Computed values

When the (112̄0) surface plane of trigonal ordered Mg₀.₅Zn₀.₅Se (#156) (10.4-Å-thick slab) is calculated with r2SCAN+D4, the conduction band minimum below the vacuum level is 3.36 eV. We ran revPBE on the (110) surface plane of tetragonal HfTi₂N₂O (#107) (6.5-Å-thick slab) (remark: doubtful: it includes the strain energy of another functional's geometry) and found that its γ_surf is 1.00 J/m2. When a (11-20) film of LuLa (about 11 Å thick) is calculated with r2SCAN meta-GGA, the work function is 2.75 eV. We ran DFT-LDA on a two-dimensional structure of trigonal HfSTe (#156) (thickness 1 layer) (remark: doubtful) and found that its work function is 4.87 eV. We ran DFT-LDA on a neutral vacant P site (site 2 of 4) in orthorhombic Hf₃Si₃P₈ (#44) (supercell size: 28 atoms) and found that its average DOS within approximately ±0.4 eV of the Fermi level is 0.357 states/eV per atom. We ran AM05 on a neutral vacant Ru site in monoclinic SrRuBi₂ (#12) (pure-element reservoirs, 32-atom supercell) (remark: doubtful) and found that its defect formation enthalpy ΔHf is -0.50 eV. When hexagonal Sr₄Pt₃AuAs₄ (#194) is calculated with DFT (PBE), the formation enthalpy is -0.99 eV atom⁻¹. We ran HSE06 hybrid DFT on the (112̄0) surface plane of hexagonal CdS (8.4-Å-thick slab) and found that its E_vac − E_VBM is 6.77 eV. Experimentally, CdS (P63mc) has an ionisation energy of 7.26 eV (photoemission). When ZrCuSiP (P4/nmm) is calculated with DFT (PBEsol), the average DOS within approximately ±0.2 eV of the Fermi level is 0.153 states/eV per atom. When the (110) surface plane of orthorhombic PdNiGeSi (#25) (4.6-Å-thick slab) is calculated with DFT (PBEsol), the work function is 4.78 eV. When orthorhombic HfSnO₄ (#51) is calculated with DFT (PBEsol), the εs is 6.7. When beta-Si3N4 (P63/m) is calculated with RPBE, the calculated lowest direct band-gap energy E_dir is 4.397 eV. In the lab, Si3N4 (Fd-3m) shows a band gap of 5.05 eV. We ran DFT (PBE) on Heusler TiCo2Mn (Fm-3m) and found that its net magnetization is 1.24 μB/atom. We ran DFT (PBEsol) on trigonal ScInAlN₃ (#156) (remark: without LO-TO splitting) and found that its highest phonon wavenumber at q = 0 (without LO–TO splitting) is 662 cm⁻¹. We ran DFT (PBEsol) on a neutral Pd-on-Pt antisite defect (4-fold site) in orthorhombic PtPdSi (#38) (supercell size: 36 atoms) and found that its average DOS within approximately ±0.4 eV of the Fermi level is 0.205 states/eV per atom. We ran DFT (PBEsol) on O-site F (site 3 of 4) in rhombohedral SrCaIr₃O₈ (#160) (1 of 16 replaced) and found that its a-axis lattice constant is 6.322 angstrom, its unit-cell edge length c is 15.19 angstrom, its mean dopant–neighbour distance over the 2 closest atoms is 2.120 angstrom and its per-atom volume change ΔV/V0 is 0.749 %. We ran rigid-ion Morse (force field) on monoclinic TiZr₂SiO₈ (#12) and found that its K0 is 266 GPa. When Br substituting for S (8-fold site) in KCu4S3 (P4/mmm) (1 in 12) is calculated with rSCAN (remark: doubtful: it includes the strain energy of another functional's geometry), the substitutional energy is -0.03 eV. When C-site B (site 5 of 5) in rhombohedral ordered Sn₀.₂Si₀.₈C (#160) (20% B substitution) is calculated with DFT (PBEsol), the a-axis lattice constant is 3.194 angstrom, the unit-cell edge length c is 40.33 angstrom, the mean dopant–neighbour distance over the 4 closest atoms is 2.025 angstrom and the per-atom volume change ΔV/V0 is 4.208 %. We ran BLYP on orthorhombic CoNi₄Si₅ (#65) (remark: doubtful: it includes the strain energy of another functional's geometry) and found that its formation enthalpy is 0.04 eV atom⁻¹. When a neutral Al-on-Sc antisite defect (site 1 of 2) in monoclinic ordered Sc₀.₆Al₀.₄N (#12) (supercell size: 30 atoms) is calculated with PBE0, the calculated widest band gap in the vicinity of the Fermi level is 2.711 eV and the calculated energy separation between the highest filled and lowest empty states is 2.711 eV. When hexagonal ordered Hf₀.₅Zr₀.₅N (#187) is calculated with r2SCAN meta-GGA, the a-axis lattice constant is 3.160 angstrom, the unit-cell edge length c is 5.454 angstrom, the crystal density is 10.48 g/cc, the mean nearest-neighbour (NN) spacing is 2.269 angstrom and the smallest interatomic separation is 2.261 angstrom. We ran PBE0 on F-site O in cubic CaF₂ (1 of 16 replaced) (remark: doubtful: the cells may differ in a second way, such as a distortion that only some of them made, so their differences needn't come from the stated change) and found that its calculated widest band gap in the vicinity of the Fermi level is 6.534 eV and its calculated energy separation between the highest filled and lowest empty states is 0.000 eV. Experiment gives undoped CaF2 (Fm-3m) a band gap of 12.5 eV. When the neutral vacancy in cubic Pt (#225) (pure-element reservoirs, 27-atom supercell) is calculated with DFT (PBEsol) (remark: doubtful: it includes the strain energy of another functional's geometry), the defect formation enthalpy ΔHf is 1.66 eV. When Pt (Fm-3m) is measured, the vacancy formation energy is 34.3 kcal/mol.